FeB2 (P6/mmm) / rVV10 / cell volume per atom: 7.3 Å³ per atom [experiment: volume = 8.12 Å³/atom (diffraction)]
alpha′-Ag3In (Pm-3m), +1% uniaxial strain along [111] / HISS (remark: doubtful: the k-mesh, or the interpolation on it, may be too coarse) / cell volume per atom: 18.7 Å³ per atom [experiment: unstrained Ag3In (Pm-3m): volume = 17.79 Å³/atom (diffraction)]
SbSO (I4/mmm, #139) / r²SCAN / cell volume per atom: 17.5 Å³ per atom
Sr4CdCuP2As2 (Pm, #6) / r²SCAN / cell volume per atom: 28.3 Å³ per atom
Ba2SrMg (P4/mmm, #123) / PBEsol / cell volume per atom: 47.8 Å³ per atom
zinc thioaluminate (ZnAl2S4) (P-42m, #111) / r²SCAN / cell volume per atom: 20.5 Å³ per atom [experiment: ZnAl2S4 (Fd-3m): volume = 17.88 Å³/atom (diffraction)]
wurtzite CdTe (P63mc) / r²SCAN / cell volume per atom: 35.3 Å³ per atom [experiment: CdTe (F-43m): volume = 34.01 Å³/atom (diffraction)]
SBr (Aea2), at 2 GPa / LDA (remark: doubtful: it relaxed to a cell whose proportions differ from the given one's by over 8%) / cell volume per atom: 22.3 Å³ per atom [experiment: SBr (Aea2) at ambient pressure: volume = 30.02 Å³/atom (diffraction)]